{"formula": "C₁₄H₆Mn₂O₆", "sg": "P1̄, no. 2", "xc": "HSE06+D3", "lattice constant a [Å]": 6.772, "lattice parameter b [Å]": 6.986, "c-axis lattice parameter [Å]": 8.258, "crystallographic density Dx [g/cm³]": 1.856, "average nearest-neighbour interatomic distance [Å]": 1.184, "smallest first-neighbour distance of hydrogen [Å]": 1.075, "lab value": "a = 6.764, b = 6.99, c = 8.232 Å (single crystal, 150 K, single-crystal X-ray diffraction, on the paper's own axes)"}
{"formula": "CdSnGePAs", "sg": "P1", "xc": "DFT-r2SCAN", "lattice constant a [Å]": 3.903, "lattice parameter b [Å]": 5.086, "c-axis lattice parameter [Å]": 6.590, "crystallographic density Dx [g/cm³]": 5.635, "average nearest-neighbour interatomic distance [Å]": 2.507}
{"formula": "Pd₂Se₃", "sg": "R3̄m, no. 166", "case": "under 3 GPa pressure", "xc": "r²SCAN+rVV10", "lattice constant a [Å]": 3.678, "c-axis lattice parameter [Å]": 23.47, "crystallographic density Dx [g/cm³]": 8.148, "average nearest-neighbour interatomic distance [Å]": 2.514, "smallest first-neighbour distance of palladium [Å]": 2.480, "maximum first-shell bond length around palladium [Å]": 2.650}
{"formula": "Hf2Pd3Ag", "sg": "P4mm", "xc": "DFT-r2SCAN", "lattice constant a [Å]": 3.435, "c-axis lattice parameter [Å]": 8.714, "crystallographic density Dx [g/cm³]": 12.66, "average nearest-neighbour interatomic distance [Å]": 2.784}